DFT results

Rb4SnS4 (space group P-43m) by DFT (PBEsol) => cell volume per atom 33.0 Å³ per atom [measured: Rb4SnS4 (P-43n): volume = 33.81 Å³/atom (294 K, diffraction)]
η-Ta2N3 (001) (space group Pnma), film thickness 8.1 Å by MACE-MPA-0 (machine-learned potential) => surface energy σ 2.15 J m⁻²
w-BN (10-10), film thickness 6.6 Å by HSEsol => calculated energy band gap 5.55 eV [measured: bulk BN (phase not stated): band gap = 6.4 eV (300 K, indirect)]
WCrO6 (space group P4/n), nanosheet, 2 layers thick by rev-vdW-DF2 (remark: doubtful) => E_vac − E_CBM 8.57 eV
CSi2N4 (space group P21/m), (010) surface, 4.1 Å film by HSE06@PBE => ionization potential 6.42 eV
Hf4TiN5 (space group I4/mmm), neutral N vacancy (next to 6 Hf), 50-atom cell by DFT (PBEsol) => average outward relaxation of the first-neighbor shell around the defect 0.031 Å, maximum atomic displacement in the host lattice 0.050 Å
Pb2Sn4Se3Te3 (space group P2/m) by DFT (PBE) (remark: doubtful: it includes the strain energy of another functional's geometry) => enthalpy of formation -0.37 eV atom⁻¹
theta-TaN (space group P-6m2), (11-20) surface, 7.3 Å film by DFT (PBEsol) => work function φ 4.49 eV [measured: TaN (phase not stated): work function = 4.3 eV (film, approximate, gate metal)]
rock-salt ZnO (space group Fm-3m), neutral Zn vacancy, 32-atom cell, Zn-rich by AM05 (remark: doubtful: it includes the strain energy of another functional's geometry) => defect formation enthalpy ΔH_f 4.52 eV
hexagonal Laves phase ZrOs2, neutral missing Zr atom, 36-atom simulation cell, Os-rich chemical potentials by SevenNet-0 (machine-learned potential) => defect formation enthalpy ΔH_f 2.59 eV
B20 PtAl (001), film thickness 9.8 Å by r2SCAN meta-GGA (remark: doubtful: it includes the strain energy of another functional's geometry) => surface energy σ 1.53 J m⁻²
Ta2SSe3 (space group Pm), nanosheet, 1-layer slab by rev-vdW-DF2 => density of states within about 0.2 eV of the Fermi energy 0.718 states/eV per atom
Cd3ZnSe2Te2 (space group P3m1), neutral Cd antisite on the Se site (next to 1 Cd and 3 Zn), 32-atom supercell, referenced to the pure elements by r2SCAN+D4 (remark: doubtful: it includes the strain energy of another functional's geometry) => defect formation enthalpy ΔH_f 3.52 eV
ZrPt2Se3Te3, substitutional Sb impurity at the Se site (next to 2 Pt and 1 Zr) in a sheet, 16.7% Sb substitution by r2SCAN meta-GGA (remark: doubtful) => work function φ 4.89 eV
ZnAl2O4 spinel by DFT (PBE) => theoretical density 4.454 g/cm3, average distance from each atom to its closest neighbor 1.939 Å, unit cell dimension a 8.177 Å, mean Zn–neighbor distance (4 nearest neighbors) 1.975 Å [measured: density = 4.607 g/cm³ (gahnite), a = 8.086 Å (spinel, X-ray diffraction)]
CsCdBr3 (space group P63/mmc), (10-10) surface, 19.8 Å film by HSE06@PBE => ionization potential 6.53 eV
SrAg2 (space group Imma), (110) surface, 6.2 Å film by AM05 (remark: doubtful: it includes the strain energy of another functional's geometry) => surface energy σ 0.91 J m⁻²
β-cristobalite SiO2 (110) (space group I-42d), film thickness 8.9 Å by PBE+D4 => E_vac − E_CBM 4.01 eV [measured: SiO2 (phase not stated): electron affinity = 0.9 eV]
MgCdSe2 (11-20) (space group P3m1), film thickness 6.5 Å by HSE06@PBE => calculated energy band gap 2.98 eV
Ta3Ti (110) (space group Fm-3m), film thickness 9.3 Å by PET-OMAD-S (machine-learned potential) => surface energy σ 2.32 J m⁻²
Hf2TaNbN4 (space group P3m1), Sb substituting for Ta, 1 in 4 by DFT (PBE) => density of states within about 0.4 eV of the Fermi energy 0.260 states/eV per atom
Ga2Al5As7 (space group P1), neutral As vacancy (site 2 of 4), 28-atom cell, from the pure elements by PET-MAD-S 1.6 (machine-learned potential) => defect formation enthalpy ΔH_f 4.06 eV
Zr3TiSi4 (space group Pm), substitutional Al impurity at the Si site (site 2 of 4), 1/16 substitution by r2SCAN meta-GGA => density of states within about 0.4 eV of the Fermi energy 0.334 states/eV per atom
BaSrCa8 (space group P4/m) by PET-OMat-S (machine-learned potential) => cell volume per atom 45.3 Å³ per atom
MgY2 (space group R32), neutral Mg vacancy, 24-atom cell by DFT (PBEsol) => average outward relaxation of the first-neighbor shell around the defect 0.010 Å, maximum atomic displacement in the host lattice 0.077 Å
Te5Se (space group P2), Bi substituting for Te (site 3 of 3), 1 in 20 by PBE+D3(BJ) (remark: doubtful: it includes the strain energy of another functional's geometry) => energy of substitution -0.12 eV
TiSnSe4 (110) (space group Imma), film thickness 10.6 Å by r2SCAN meta-GGA (remark: doubtful: it includes the strain energy of another functional's geometry) => surface energy σ 0.23 J m⁻²
rhombohedral CsGeBr3, substitutional Al impurity at the Ge site, 1/7 substitution by DFT (PBEsol) => unit cell dimension a 7.741 Å, c 9.465 Å, mean dopant–neighbour distance over the 6 closest atoms 2.596 Å, volume change per atom -1.881 %
Ga2PAs (space group P-4m2), neutral P antisite on the As site, 32-atom supercell, referenced to the pure elements by revPBE (remark: doubtful: it includes the strain energy of another functional's geometry) => defect formation enthalpy ΔH_f -0.22 eV
MnSb2F12 (space group P-1), nanosheet, 2 layers thick by r2SCAN+rVV10 => E_vac − E_CBM 5.77 eV
Au (space group I4/mmm), neutral monovacancy, +1.6% biaxial strain in the (001) plane, 27-atom supercell by DFT (PBEsol) => average outward relaxation of the first-neighbor shell around the defect -0.050 Å, maximum atomic displacement in the host lattice 0.062 Å
LaTaO4 (space group Cmc21), substitutional Ru impurity at the Ta site, 1/4 substitution by DFT (PBEsol) => total spin magnetic moment of the cell 3.001 μ_B, maximum local spin moment 1.846 μ_B